{"formula": "TiCuBaH6", "sg": "F-43m", "xc": "AM05", "calculated VBM–CBM gap [eV]": 0.00}
{"formula": "AgRbC2N2", "sg": "R-3m", "xc": "RS-DDH", "calculated VBM–CBM gap [eV]": 7.06}
{"formula": "lithium aluminum selenide", "sg": "I-42d", "lab value": "LiAlSe2 (Pna21): band gap 3.6 eV (powder, optical band gap)", "xc": "hybrid DFT (HSE06)", "calculated VBM–CBM gap [eV]": 4.00}
{"formula": "CrTi3CN", "sg": "Amm2", "case": "parallel (FM) spin order", "xc": "hybrid DFT (HSE06)", "calculated VBM–CBM gap [eV]": 0.00}
{"formula": "strontium hexafluoroplumbate", "sg": "R-3", "case": "with the lattice vectors of SrSnF6", "xc": "DFT (r2SCAN)", "calculated VBM–CBM gap [eV]": 4.78}
{"formula": "CaSr2BaSb2O", "sg": "I4mm", "xc": "v2-sregTM", "calculated VBM–CBM gap [eV]": 1.06}
{"formula": "Ba2SnO2S2", "sg": "P21/m", "xc": "evGW0@r2SCAN", "calculated VBM–CBM gap [eV]": 4.13}
{"formula": "Al4GaB3N8", "sg": "P3m1", "xc": "N12-SX", "calculated VBM–CBM gap [eV]": 2.08}
{"formula": "ordered PtCoGe0.5Si1.5", "sg": "Pm", "case": "strained +1.8% in shear between [001] and [010]", "xc": "optB88-vdW", "calculated VBM–CBM gap [eV]": 0.00}
{"formula": "Fe2NbZrP2", "sg": "Pmn2_1", "case": "strained +1.5% in shear between [001] and [010]", "xc": "hybrid DFT (HSE06)", "calculated VBM–CBM gap [eV]": 0.00}
{"formula": "HfCrF6", "sg": "I4/mmm", "case": "under 6 GPa", "xc": "hybrid DFT (HSE06)", "remark": "doubtful", "calculated VBM–CBM gap [eV]": 3.05}
{"formula": "ScBaSiF", "sg": "P4/nmm", "xc": "DFT (LDA)", "calculated VBM–CBM gap [eV]": 0.47}
{"formula": "YZnSn2", "sg": "P4/nmm", "xc": "r2SCAN-L", "calculated VBM–CBM gap [eV]": 0.00}
{"formula": "Sn3GeSi8", "sg": "Cm", "case": "-2.25% uniaxial strain along [001], other dimensions held", "xc": "DFT (PBEsol)", "calculated VBM–CBM gap [eV]": 0.00}
{"formula": "gallium(II) sulfide", "sg": "R-3m", "lab value": "GaS (3-layer polytype, R-3m): band gap 2.55 eV (film, room-temperature photoluminescence)", "xc": "B3PW91", "calculated VBM–CBM gap [eV]": 2.97}
{"formula": "NiCoGe2", "sg": "P2_1/m", "xc": "hybrid DFT (HSE06)", "calculated VBM–CBM gap [eV]": 0.00}
{"formula": "CrSiO3", "sg": "Pmma", "xc": "DFT (r2SCAN)", "remark": "not the ground state", "calculated VBM–CBM gap [eV]": 1.59}
{"formula": "Al2FeLaO6", "sg": "P4/mmm", "xc": "AM05", "remark": "not the ground state", "calculated VBM–CBM gap [eV]": 0.00}
{"formula": "WVNbTaTe8", "sg": "Cm", "case": "under biaxial strain of +3% in the (100) plane", "xc": "hybrid DFT (HSE06)", "calculated VBM–CBM gap [eV]": 0.00}
{"formula": "Rh2PbAs", "sg": "Pmc21", "case": "on the lattice of Rh2GeAs", "xc": "hybrid DFT (HSE06)", "calculated VBM–CBM gap [eV]": 0.00}
{"formula": "Pt3ZrSr2Sb4", "sg": "P-4m2", "xc": "HISS", "calculated VBM–CBM gap [eV]": 0.00}
{"formula": "C4H5NO4S", "sg": "P-1", "xc": "HSE06+D3", "calculated VBM–CBM gap [eV]": 4.98}
{"formula": "YMg5", "sg": "P4/mmm", "xc": "hybrid DFT (HSE06)", "calculated VBM–CBM gap [eV]": 0.00}
{"formula": "Sn4Cd4PNAs6", "sg": "P1", "xc": "DFT (PBEsol)", "calculated VBM–CBM gap [eV]": 0.00}
{"formula": "CdCa3S4", "sg": "Pmmm", "xc": "DFT (PBEsol)", "calculated VBM–CBM gap [eV]": 2.16}
{"formula": "Al2Ir3Ta", "sg": "P4/mmm", "xc": "DFT (PBEsol)", "calculated VBM–CBM gap [eV]": 0.00}
{"formula": "Al2Hf2O7", "sg": "C2/m", "xc": "GW (G0W0 from PBEsol)", "calculated VBM–CBM gap [eV]": 5.41}
{"formula": "KrF3", "sg": "P2_1/c", "case": "under 1 GPa", "xc": "r2SCAN+D3(BJ)", "calculated VBM–CBM gap [eV]": 3.03}
{"formula": "GaB3N2P2", "case": "sheet, uniaxial strain of -1% in the sheet plane, transverse to the shortest primitive vector", "xc": "HSEsol", "calculated VBM–CBM gap [eV]": 2.55}
{"formula": "ZrTi5", "sg": "Amm2", "case": "with the lattice vectors of Ti5Nb", "xc": "DFT (PBEsol)", "calculated VBM–CBM gap [eV]": 0.00}
{"formula": "calcium nitride", "sg": "P-3m1", "lab value": "Ca3N2 (α, anti-bixbyite, Ia-3): band gap 1.55 eV", "xc": "B3PW91", "calculated VBM–CBM gap [eV]": 3.23}
{"formula": "zinc sulphide", "sg": "P6_3mc", "lab value": "ZnS (phase not stated): band gap 3.6 eV (bulk)", "xc": "HSE06@PBE", "calculated VBM–CBM gap [eV]": 3.32}